Task: estimate the r²SCAN result for the hafnium aluminum carbide HfAlC2 (No. 123).
Answer: unit-cell parameter a 3.200 Å and c-axis length 4.457 Å

Task: estimate the r²SCAN result for the point defect Mo_Zr in ZrPdAg intermetallic (No. 129) (1 in 8).
Answer: unit-cell parameter a 3.367 Å, c-axis length 9.470 Å, ⟨d⟩ from the doped site to its 14 NNs 3.060 Å and volume change per atom -1.857 %

Task: estimate the r²SCAN result for Y6AuAg5 intermetallic (No. 10).
Answer: unit-cell parameter a 5.103 Å, b-axis length 7.256 Å and c-axis length 8.080 Å

Task: estimate the r²SCAN result for B19 WIr (No. 51).
Answer: unit-cell parameter a 4.465 Å, b-axis length 2.771 Å, c-axis length 4.834 Å, mass density 20.88 g/cm3, avg. NN distance rNN 2.725 Å and shortest interatomic distance d_min 2.725 Å
Measurements on it find a = 4.452, b = 2.76, c = 4.811 Å (diffraction, on the paper's own axes).

Task: estimate the PBEsol result for the palladium thallium chloride PdTl2Cl6 (No. 225).
Answer: unit-cell parameter a 9.662 Å

Task: estimate the r²SCAN result for Br substituting for C in Ti3AlC (Pm-3m) (14.3% Br).
Answer: unit-cell parameter a 4.230 Å, ⟨d⟩ from the doped site to its 6 NNs 2.344 Å and volume change per atom 4.616 %

Q: What does r²SCAN give for Li substituting for Ni in RuRh2NiAl4 (Amm2) (1 in 4)?
A: The unit-cell parameter a is 4.178 Å, the b-axis length is 5.955 Å, the c-axis length is 8.341 Å, the ⟨d⟩ from the doped site to its 8 NNs is 2.595 Å and the volume change per atom is 0.817 %.

Q: What does r2SCAN+D3(BJ) give for the point defect Te_I (site 2 of 3) in ordered ZrI2.5Cl0.5 (No. 38) (5% Te)?
A: The unit-cell parameter a is 6.522 Å, the b-axis length is 12.77 Å, the c-axis length is 7.184 Å, the ⟨d⟩ from the doped site to its 2 NNs is 2.783 Å and the volume change per atom is -0.742 %.

Q: What does r²SCAN give for the point defect Ni_Pt in RuPt intermetallic (No. 12) (1 in 18)?
A: The unit-cell parameter a is 4.698 Å, the b-axis length is 2.714 Å, the c-axis length is 9.120 Å, the ⟨d⟩ from the doped site to its 12 NNs is 2.733 Å and the volume change per atom is -0.837 %.

Q: What does r²SCAN give for Cu3Co (R-3m)?
A: The unit-cell parameter a is 5.084 Å, the c-axis length is 6.219 Å, the mass density is 8.931 g/cm3, the avg. NN distance rNN is 2.540 Å and the avg. distance from Co to its 12 NNs is 2.541 Å.

Q: What does r²SCAN give for the point defect Lu_Y (next to 4 P) in Y4AsP2 (No. 11) (1 in 16)?
A: The unit-cell parameter a is 3.980 Å, the b-axis length is 13.26 Å, the c-axis length is 6.802 Å, the ⟨d⟩ from the doped site to its 4 NNs is 2.736 Å and the volume change per atom is -0.513 %.

Task: estimate the r²SCAN result for the rubidium thallium bromide RbTlBr3 (No. 148).
Answer: unit-cell parameter a 8.381 Å and c-axis length 19.04 Å

Task: estimate the r²SCAN result for RhCo4Al5 intermetallic (No. 123).
Answer: unit-cell parameter a 2.860 Å and c-axis length 14.27 Å

Task: estimate the r²SCAN result for RbCl2F (No. 8).
Answer: unit-cell parameter a 8.331 Å, b-axis length 4.604 Å, c-axis length 6.770 Å, mass density 2.319 g/cm3, avg. NN distance rNN 2.250 Å and lattice angle β of the conventional cell 104.7 °

Q: What does r²SCAN give for the palladium nickel telluride Pd2NiTe4 (No. 12)?
A: The unit-cell parameter a is 12.91 Å, the b-axis length is 4.112 Å and the c-axis length is 6.975 Å.

Task: estimate the r²SCAN result for the point defect S_P (next to 4 In) in ordered In0.8Ga0.2P0.8As0.2 (No. 119) (1 in 12).
Answer: unit-cell parameter a 4.153 Å, c-axis length 29.44 Å, ⟨d⟩ from the doped site to its 4 NNs 2.634 Å and volume change per atom 1.116 %